Simulation summary

VLiCs₂I₆ (space group P3̄m1, no. 164) (+2% [0001] uniaxial strain) was studied in r2SCAN, where its lattice parameter a equals 8.174 angstrom, its length of lattice vector c equals 7.064 angstrom, its density ρ equals 4.408 g/cm3, its mean nearest-neighbor separation equals 3.073 angstrom, its shortest center-to-vertex distance in the Cs coordination polyhedron equals 4.088 angstrom and its longest Cs–X distance (X = first-shell neighbor) equals 4.500 angstrom. Sc₂BaTe₄O₁₂ (space group P1̄, no. 2) was studied in HSE06, where its theoretical Eg equals 4.74 eV. TiCsS₂ (space group R3m, no. 160) was studied in MACE-MPA-0 (machine-learned potential), where its formation energy per atom equals -1.24 eV atom⁻¹. NpCl₃ (space group P6₃/m, no. 176) (+1.5% strain along the [0001] axis, no transverse cell relaxation) was studied in PBEsol, where its largest atomic spin magnetic moment equals 3.935 Bohr magnetons, its strain-induced change in total energy equals 0.893 meV per atom and its uniaxial stress (+ tensile, − compressive) equals 1.011 GPa. Within r²SCAN+rVV10, Sn₃Zn₃TaZr₂Mg₃ (space group P1̄, no. 2) (P1̄-ordered, unlike-pair fraction 67%) is found to have a density of states N(E) averaged over approximately EF ± 0.4 eV of 0.416 states/eV per atom. Within HSE06, BaAg2GeSe2Te2 (space group Fmm2) is found to have a density ρ of 5.794 g/cm3, a mean nearest-neighbor separation of 2.660 angstrom, a lattice parameter a of 10.25 angstrom, a b-axis length of 10.76 angstrom, a length of lattice vector c of 8.720 angstrom and a ⟨d⟩ from the Ge site to its 4 NNs of 2.466 angstrom. HfAg₃NaTe₄ (space group P4̄3m, no. 215) (+2.4% strain along the [001] axis, no transverse cell relaxation) was studied in SevenNet-0 (machine-learned potential), where its strain-induced change in total energy equals 1.704 meV per atom and its uniaxial stress (+ tensile, − compressive) equals 0.694 GPa. Ag₃NiCo₃Ru (space group P1, no. 1) (P1-ordered, unlike-pair fraction 40%) was studied in HSE06, where its magnetic moment equals 1.09 Bohr magnetons per atom. CoUSb (space group F4̄3m, no. 216) was studied in MACE-MPA-0 (machine-learned potential), where its speed of sound (longitudinal, polycrystalline) equals 4.243 km s⁻¹, its transverse sound velocity vt of the polycrystalline aggregate equals 2.342 km s⁻¹ and its elastic Debye temperature θD equals 281.6 K. Pd5AuIn4 (space group Immm) was studied in r2SCAN, where its density ρ equals 10.40 g/cm3, its mean nearest-neighbor separation equals 2.720 angstrom, its lattice parameter a equals 3.644 angstrom, its b-axis length equals 8.573 angstrom, its length of lattice vector c equals 12.15 angstrom and its average distance from the In site to the atoms in its nearest-neighbour shell equals 2.761 angstrom. Ga₃Np (space group P4/mmm, no. 123) (+0.75% [110] uniaxial strain) was studied in PET-OMat-S (machine-learned potential) (remark: not the ground state), where its average volume per atom equals 19.6 A^3/atom. Zr₂La₂O₇ (space group P2₁, no. 4) was studied in PBEsol, where its static dielectric constant κ equals 30.1. When Zr2La2O7 (Fd-3m) is measured, the static permittivity is 25 (ceramic). Kr (space group Fm-3m) (at 8 GPa) was studied in rVV10, where its average volume per atom equals 28.4 A^3/atom. Cu₇Pd₃ (space group C2/m, no. 12) (+2.4% strain along the [001] axis, no transverse cell relaxation) was studied in LDA, where its density of states N(E) averaged over approximately EF ± 0.2 eV equals 0.318 states/eV per atom. Pd8Cu3 (space group C2/m) was studied in EAM (force field), where its shear modulus (VRH average) equals 48.63 GPa, its modulus of elasticity (Hill average) equals 133.7 GPa, its νH equals 0.374, its speed of sound (longitudinal, polycrystalline) equals 4.651 km s⁻¹, its transverse sound velocity vt of the polycrystalline aggregate equals 2.084 km s⁻¹ and its elastic Debye temperature θD equals 290.1 K. Within PBEsol, Al₄Ga₂P₃Sb₃ (space group P4̄m2, no. 115) (-1.2% biaxial strain parallel to (001)) is found to have an average volume per atom of 24.1 A^3/atom. ε-NbN (space group P6₃/mmc, no. 194) (at 1.5 GPa) was studied in HSE06, where its density of states N(E) averaged over approximately EF ± 0.2 eV equals 0.400 states/eV per atom. Within rev-vdW-DF2, YGaB₆N₈ (space group Pmm2, no. 25) (at 1 GPa) is found to have an average volume per atom of 9.9 A^3/atom. Within rVV10, C₆H₁₁NO₅ (space group P1, no. 1) (+1% [010] uniaxial strain) is found to have an average volume per atom of 8.1 A^3/atom. Measurements on unstrained C6H11NO5 (P1) find a volume of 8.15 Å³/atom (150 K, diffraction). Within PBEsol, Sr₂Ba₂NaB₃N₆ (space group Fmmm, no. 69) is found to have an average volume per atom of 16.0 A^3/atom. Within PBEsol, MgZrNi2 (space group P42/mmc) is found to have a density of states N(E) averaged over approximately EF ± 0.4 eV of 0.744 states/eV per atom. Within PET-OMat-S (machine-learned potential), La₂MgSiO₆ (space group R3̄, no. 148) (-2.4% biaxial strain parallel to (0001)) is found to have an average volume per atom of 11.0 A^3/atom. WTa₂Ge₂ (space group P4/mbm, no. 127) ((001)-plane biaxial strain: +3%, cell clamped out of plane) was studied in WC, where its density of states N(E) averaged over approximately EF ± 0.2 eV equals 0.604 states/eV per atom. Within PBEsol, Ba3LaAg4 (space group R-3m) is found to have a formation energy per atom of -0.18 eV atom⁻¹.